formula & symmetry & theory & elastic constant C33 [GPa] & elastic constant C44 [GPa] & elastic constant C66 [GPa] & experiment \\
\hline
skutterudite CoAs3 & Im-3 & BLYP & 204 & 68.7 & 68.7 & - \\
cubic Laves phase LaAl2 & - & PBE+D3 & 149 & 44.7 & 44.7 & - \\
rock-salt NbN & - & rev-vdW-DF2 & 706 & 73.9 & 73.9 & C44 = 117 GPa (295 K, neutron scattering) \\
zinc-blende CuCl & F-43m & PBE0 & 54.9 & 16.8 & 16.8 & C44 = 15.35 GPa (sphalerite) \\
dioptase (CuSiO3·H2O) & - & BEEF-vdW & 145 & 38.1 & 36.0 & - \\
Ce1 Sn3 & Pm-3m & revPBE & 82.3 & 39.4 & 39.4 & - \\
fcc Sr & - & optB88-vdW & 15.8 & 15.6 & 15.6 & C44 = 9.9 GPa (from measured phonon spectra) \\
Ca2 N1 & R-3m & HSEsol & 58.9 & 3.2 & 40.8 & - \\
orthorhombic CaZrO3 & Pnma & PBE+D3 & 256 & 80.7 & 91.4 & - \\
Al2 Ca3 O12 Si3 & Ia-3d & r2SCAN+D4 & 332 & 106 & 106 & C44 = 105 GPa (295 K, Brillouin scattering) \\
NaCl-type CeS & - & r2SCAN+D4 & 202 & 26.8 & 26.8 & - \\
scheelite-type BaWO4 & - & PBE0 & 82.6 & 27.6 & 33.2 & - \\
C15 ZrFe2 & - & BLYP & 192 & 65.2 & 65.2 & - \\
skutterudite CeFe4P12 & - & OFR2 & 367 & 133 & 133 & - \\
ThO2 & Fm-3m & AM05 & 367 & 77.3 & 77.3 & C44 = 79.7 GPa (cubic, single crystal, 298 K) \\
chalcopyrite CdGeAs2 & I-42d & vdW-DF-cx & 75.9 & 37.8 & 35.9 & C33 = 83.4 GPa (chalcopyrite, single crystal, 290 K, ultrasonic wave velocity), C44 = 43.2 GPa (single crystal), C66 = 40.8 GPa (tetragonal, single crystal, 298 K) \\